According to DFT-PBEsol, hexagonal BiAgBa (space group P6<sub>3</sub>/mmc, #194) has a C<sub>44</sub> of 23.41 GPa, a Poisson's ratio ν<sub>H</sub> in the Hill approximation of 0.241, a speed of sound (longitudinal, polycrystalline) of 3.038 km/s, a S-wave velocity of the polycrystalline material of 1.775 km/s and a θ<sub>D</sub>^el of 184.7 K. Experiment gives it a Debye temperature of 173 K (single crystal, calorimetric, low-temperature Cp/T fit with T^3 and T^5 terms).
According to PBE+D3, Cu6SnSb (space group Pmm2) (+1.5% uniaxial strain along [001]) has an average volume per atom of 14.1 Å³/atom.
At the DFT-PBEsol level, orthorhombic MoW<sub>2</sub>NbSi<sub>8</sub> (space group Cmmm, #65) (+3% biaxial strain parallel to (100), zero out-of-plane strain) shows a total energy per atom referenced to zero strain of 40.08 meV/atom and a mean in-plane stress σ<sub>∥</sub> (positive = tensile) of 14.72 GPa.
According to GFN1-xTB (tight binding), trigonal SiGe<sub>7</sub> (space group P3m1, #156) (remark: doubtful: so small a gap may close between the k-points) has a calculated band gap E<sub>g</sub> of 0.10 eV.
At the DFT-PBEsol level, cubic caesium lead fluoride shows a Hill-averaged shear modulus G<sub>H</sub> of 17.35 GPa, a Hill Young's modulus E<sub>H</sub> of 46.16 GPa, a C<sub>11</sub> of 95.39 GPa, a C<sub>12</sub> of 20.28 GPa and a C<sub>44</sub> of 9.74 GPa.
At the DFT (LDA) level, hexagonal SiGe (space group P6<sub>3</sub>/mmc, #194) shows a bulk modulus K of 85 GPa.
At the DFT-PBEsol level, trigonal MoHfCN (space group P3m1, #156) shows a ΔH<sub>f</sub> of -0.73 eV atom⁻¹.
According to DFT-PBEsol, a nanosheet of germanous oxide has a valence band maximum below the vacuum level of 5.60 eV.